First-principles data

Formula; Symmetry; System; experimental value; Theory; Remark; Volume per atom [Å³/atom]
SbNSe; P21/c; +2% biaxial strain in the (001) plane; -; rev-vdW-DF2; -; 31.9
NiGeO3; R-3; -; -; PBEsol; -; 9.6
C₄H₅N₃O₂; P1; at p = 4 GPa; C4H5N3O2 (P1) at ambient pressure: volume = 9.69 Å³/atom (105 K, diffraction); PET-OMat-S+D3(BJ) (machine-learned potential); doubtful: it relaxed to a cell whose proportions differ from the given one's by over 8%; 7.9
Ba₃Bi₂; R-3c; -; -; r2SCAN; -; 54.2
CaO₈Rb₂Se₂; R-3m; -; -; r2SCAN; -; 15.6
TaTi₅; P6/mmm; -; -; r2SCAN; -; 17.2
ordered WS₀.₅Se₁.₂₅Te₀.₂₅; P3m1; -; -; LDA; -; 19.5
AuCu₄U; F-43m; -; -; r2SCAN; "not the ground state; doubtful"; 15.0
In₃S₄; C2/m; -; In3S4 (Fd-3m): volume = 22.02 Å³/atom (diffraction); MACE-MPA-0 (machine-learned potential); -; 24.2
CoCu₂GaSc₄; R-3m; (10-10) biaxial strain, ε = -1.2%; -; PBEsol; -; 16.2
FeNi₄Pt₃; Pmm2; -; -; PBEsol; -; 12.5
TaNiGa; Cmcm; -; -; MACE-MPA-0 (machine-learned potential); -; 14.5
AgAl₄; R-3m; uniaxial [1-100] strain of -1.2%; -; EAM (force field); -; 16.6
CuMnO₂; P-1; uniaxial [100] strain of +1%; unstrained CuMnO2 (C2/m): volume = 11.38 Å³/atom (diffraction); PBEsol; -; 11.2
BiCdPb₃; P2₁/m; -; -; HSE06; -; 30.3
Ba₃HfO₉Ti₂; Amm2; (010) biaxial strain, ε = -1.5%; -; PET-OMat-S (machine-learned potential); -; 13.8
Ag₂MgSnTe₄; Fmm2; -; -; PET-MAD-S 1.6+D3(BJ) (machine-learned potential); -; 33.0
CoRu₃V₄; P4/mmm; -; -; SevenNet-0 (machine-learned potential); -; 13.2
CdMg₂Se₄Sn; C2/m; -; -; PBEsol; -; 22.4
YLuIn2O6; P-3m1; -; -; MACE-MPA-0 (machine-learned potential); -; 14.3
C₁₂H₁₂S₄; P2₁/c; at p = 8 GPa; C12H12S4 (P21/c) at ambient pressure: volume = 10.66 Å³/atom (296 K, diffraction); rVV10; doubtful: the cell isn't fully relaxed; 8.1
Hg2Zn3Se4Te; R3m; at 6 GPa; -; Stillinger-Weber (force field); -; 24.0
LiLuO₂; I4₁/amd; (110) biaxial strain, ε = +1.5%; -; r2SCAN; -; 12.1
Ag₃Te₄V; P-43m; -; -; PBEsol; -; 30.8